Calculated properties

K2GeBr6 in P4/mnc by r2SCAN meta-GGA => volume 31.2 Å³/atom
Co2CuPtAl4 in P1, -0.8% uniaxial strain along [001] by DFT (PBEsol) => volume 12.7 Å³/atom
NbHfLaKO6 in F-43m by PET-MAD-S 1.6 (machine-learned potential) => volume 13.4 Å³/atom
V2Se5 in I4/mmm, at 1.5 GPa by SevenNet-0 (machine-learned potential) => volume 35.1 Å³/atom
Co-Cu compound CoCu in P-6m2 by DFT (PBEsol) => volume 10.9 Å³/atom
ordered Mg0.2Zn0.8S0.6Se0.4 in R3m by PET-MAD-S 1.6+D3(BJ) (machine-learned potential) => volume 21.1 Å³/atom
Co-Ag-Cu-Pd compound CoAgCuPd in P3m1, (0001) biaxial strain, ε = +2.4% by DFT (PBEsol) => volume 15.2 Å³/atom
beta-Sn, (001) biaxial strain, ε = -1% by PET-OMat-S (machine-learned potential) => volume 28.0 Å³/atom; vs measured: unstrained Sn (I41/amd): volume = 27.06 Å³/atom (298 K, diffraction)